orthorhombic nickel(II) selenite (space group Pnma), (100) facet, slab thickness = 11.7 Å / r2SCAN+rVV10 (remark: not the ground state) / largest spin moment on one atom 1.713 μB
tetragonal MnCo<sub>3</sub>Ga<sub>4</sub> (space group P4/mmm), Fe at the Co position (Fe<sub>Co</sub>) (8-fold site), 1 in every 12 substituted / r2SCAN+rVV10 (remark: doubtful) / largest spin moment on one atom 3.312 μB
tetragonal KMoPO<sub>5</sub>Cl (space group P4/nmm) / HSE06 (remark: doubtful: the result may have an error that comes from the set-up or the analysis) / largest spin moment on one atom 0.495 μB [experiment: KMoPO5Cl (C2/m): ordered moment = 0.54 μB (for Mo, 1.5 K, neutron powder diffraction)]
monoclinic La<sub>4</sub>LuScO<sub>9</sub> (space group Cm), Cl at the O position (Cl<sub>O</sub>) (site 1 of 9), 1 in every 18 substituted / r²SCAN (remark: doubtful: the result may have an error that comes from the set-up or the analysis) / largest spin moment on one atom 0.097 μB
UCu2P2O10 (space group C2/m) / PBEsol+SOC / largest spin moment on one atom 0.600 μB / largest orbital moment on one atom, in size 0.050 μB
NiBi<sub>2</sub>F<sub>8</sub>, 2D sheet / LDA+U / largest spin moment on one atom 1.792 μB
Cd2Mn3O8 (space group C2/m), (110) surface, 5.0 Å film / PBEsol (remark: not the ground state) / largest spin moment on one atom 2.611 μB
orthorhombic PrAsTe (space group Pnma) / HISS / largest spin moment on one atom 1.997 μB
orthorhombic Rb<sub>2</sub>CdSn (space group Cmcm), neutral vacancy on the Sn sublattice (V<sub>Sn</sub>), 32 atoms per supercell / HSE12 / largest spin moment on one atom 0.000 μB
K2VCl3F (space group Immm), (010) surface, 9.8 Å film / HSE12s (remark: not the ground state) / largest spin moment on one atom 2.447 μB
LiF2H (space group R-3m), O substituting for F, 1 in 16 / PBEsol (remark: doubtful: two programs disagree under PBEsol) / largest spin moment on one atom 0.370 μB
wurtz-stannite MgCu<sub>2</sub>SiS<sub>4</sub>, Hf at the Cu position (Hf<sub>Cu</sub>), 1 in every 8 substituted / PBEsol (remark: doubtful: differences from other cells or methods may come from unequal k-meshes, smearings or other settings) / largest spin moment on one atom 0.285 μB
hexagonal Mn<sub>2</sub>IrN (space group P-6m2), (11-20) facet, slab thickness = 4.0 Å / r²SCAN / largest spin moment on one atom 3.411 μB
tetragonal Sr<sub>2</sub>MnTeO<sub>6</sub> (space group I4/m), (100) facet, slab thickness = 8.4 Å / r2SCAN+rVV10 (remark: not the ground state) / largest spin moment on one atom 3.308 μB
perovskite potassium trifluoroferrate(II) / HSE06 / largest spin moment on one atom 3.743 μB [experiment: ordered moment = 4.42 μB (for Fe)]
rhombohedral CaCr<sub>2</sub>HfO<sub>6</sub> (space group R3) / MVS / largest spin moment on one atom 2.813 μB